DFT results

Within r2SCAN, ordered Cd0.25Zn0.75O (No. 121) is found to have a formation energy per atom of -1.52 eV per atom. NaCuSnN2 (No. 115) was studied in PBEsol (remark: doubtful), where its wavenumber of the lowest-lying optical phonon at the Brillouin zone centre (negative if imaginary) equals -63.30 cm-1. hcp iridium (at a pressure of 10 GPa) was studied in PBEsol, where its volume per atom equals 13.8 Å^3/atom. Measurements on Ir (Fm-3m) at ambient pressure find a volume of 14.15 Å³/atom (diffraction). Within PBE, Ni3CuSnP10 (No. 160) is found to have a volume per atom of 16.9 Å^3/atom. Within r2SCAN, Ga4Al2P3As3 (No. 156) (under uniaxial strain of -0.5% in the [11-20] direction) is found to have a directionally averaged hole effective mass (harmonic mean) of 0.268 m_0, a strain-induced change in total energy of 0.248 meV atom⁻¹ and a uniaxial stress (tension positive) of -0.677 GPa. Within PBE, lithium iron(III) oxide (No. 141) is found to have a mass per unit volume of 4.261 g/cm³, an average nearest-neighbour interatomic distance of 2.051 Å, a unit-cell parameter a of 5.877 Å, a unit-cell parameter c of 8.555 Å and a ⟨dNN⟩ (Fe site, 6-fold coordination) of 2.041 Å. In the lab, LiFeO2 (cubic, Fm-3m) shows a density of 4.368 g/cm³ (single crystal). CuZn2GaSe4 (No. 160) (under biaxial strain of +1% in the (0001) plane) was studied in r2SCAN, where its N(E) within ~0.2 eV of EF equals 0.236 states/eV per atom, its strain-induced change in total energy equals 1.833 meV atom⁻¹ and its mean in-plane stress σ∥ (positive = tensile) equals 1.264 GPa. TlScS2 (No. 194) (under biaxial strain of -1% in the (0001) plane) was studied in LDA, where its strain-induced change in total energy equals 1.624 meV atom⁻¹ and its mean in-plane stress σ∥ (positive = tensile) equals -1.227 GPa.